First-principles data

Ca2SnO4 [Pbam] (at 6 gigapascals) was studied in DFT-PBEsol, where its average volume per atom equals 12.4 Å^3/atom. As measured, Ca2SnO4 (Pbam) at ambient pressure has a volume of 13.02 Å³/atom (diffraction). α-FeSi2 (biaxial ε_∥ = -2.4%, (001) plane) was studied in rev-vdW-DF2, where its average volume per atom equals 12.0 Å^3/atom. Experiment gives unstrained FeSi2 (P4/mmm) a volume of 12.47 Å³/atom (diffraction). HfTa2 [P-6m2] was studied in SCAN, where its average volume per atom equals 18.8 Å^3/atom. Within DFT (r2SCAN), PbZn3SeTe3 [Pmm2] is found to have an average volume per atom of 31.1 Å^3/atom. Within DFT (r2SCAN), Y2Fe2CSi2 [C2/m] (at 4.5 GPa) is found to have an average volume per atom of 14.8 Å^3/atom. Within PET-OMAD-S (machine-learned potential), BaSb [P-6m2] is found to have an average volume per atom of 41.4 Å^3/atom. PdCd [Pnma] was studied in DFT (LDA), where its average volume per atom equals 16.0 Å^3/atom. As measured, PdCd (P4/mmm) has a volume of 16.64 Å³/atom (diffraction). Within DFT-PBEsol, Pt7Ni2 [P-31m] (biaxial ε_∥ = +0.8%, (11-20) plane) is found to have an average volume per atom of 14.3 Å^3/atom. LuSc3B8 [P6/mmm] was studied in PET-OMat-S (machine-learned potential), where its average volume per atom equals 10.4 Å^3/atom. AgInI4 [I-4] was studied in MACE-MPA-0 (machine-learned potential), where its average volume per atom equals 47.6 Å^3/atom. Within DFT (r2SCAN), CaB2O4 [Cccm] is found to have an average volume per atom of 9.6 Å^3/atom. Experiment gives CaB2O4 (Pccn) a volume of 10.35 Å³/atom (diffraction). Within DFT (r2SCAN), Sn2GeSi9 [P3m1] is found to have an average volume per atom of 22.5 Å^3/atom. AuAg2Zn [P4/mmm] was studied in PET-OMat-S (machine-learned potential), where its average volume per atom equals 17.0 Å^3/atom. RbIF2 [P63/mmc] was studied in hybrid DFT (HSE06), where its average volume per atom equals 29.9 Å^3/atom. Within HISS, Ti2CN [I41/amd] is found to have an average volume per atom of 9.5 Å^3/atom. Within DFT (r2SCAN), TiVCo2Sb2 [P-4m2] is found to have an average volume per atom of 16.5 Å^3/atom. Ag3In2GaO6 [C2/m] was studied in hybrid DFT (HSE06), where its average volume per atom equals 13.8 Å^3/atom. Within DFT-PBEsol, marcasite-type FeSe2 [Pnnm] (at 4 GPa) is found to have an average volume per atom of 15.5 Å^3/atom. In the lab, FeSe2 (Pnnm) at ambient pressure shows a volume of 16.52 Å³/atom (198 K, diffraction). AlN [F-43m] was studied in PET-OMat-S (machine-learned potential), where its average volume per atom equals 10.7 Å^3/atom. In the lab, AlN (P63mc) shows a volume of 10.43 Å³/atom (diffraction). HfNi2Cu [I4/mmm] was studied in hybrid DFT (HSE06), where its average volume per atom equals 13.2 Å^3/atom. Within SevenNet-l3i5 (machine-learned potential), BaTiIrGa [F-43m] is found to have an average volume per atom of 19.0 Å^3/atom. HfNb2TaC4 [Pmm2] was studied in PET-OMat-S (machine-learned potential), where its average volume per atom equals 11.6 Å^3/atom. Within Stillinger-Weber (force field), ordered Cd0.5Hg0.5S [P3m1] (2/2 SL) is found to have an average volume per atom of 25.0 Å^3/atom. Pb2ZnSeS2 [C2/c] was studied in DFT-PBEsol, where its average volume per atom equals 23.4 Å^3/atom. BaGaGeF [P4/nmm] was studied in hybrid DFT (HSE06), where its average volume per atom equals 22.3 Å^3/atom. VCo [P2/m] was studied in hybrid DFT (HSE06), where its average volume per atom equals 11.3 Å^3/atom. Au3Sn6BiSb2 [C2/m] was studied in hybrid DFT (HSE06), where its average volume per atom equals 26.0 Å^3/atom. stannite Cu2HgSnSe4 [I-42m] (+1.5% uniaxial strain along [110]) was studied in N12, where its average volume per atom equals 24.6 Å^3/atom. In experiments on unstrained Cu2HgSnSe4 (I-42m), the volume is 24.25 Å³/atom (diffraction). Within DFT (r2SCAN), BaCa2O3 [Immm] is found to have an average volume per atom of 16.9 Å^3/atom. SbGa4PAs4 [R3m] (at 2 gigapascals) was studied in DFT-PBEsol, where its average volume per atom equals 23.2 Å^3/atom. Within DFT-PBEsol, ordered Sn0.5Si0.5O2 [Cmmm] is found to have an average volume per atom of 10.0 Å^3/atom. 15R-ZnS was studied in PET-OMAD-S (machine-learned potential), where its average volume per atom equals 19.2 Å^3/atom. In the lab, it shows a volume of 19.85 Å³/atom (15-layer polytype, diffraction).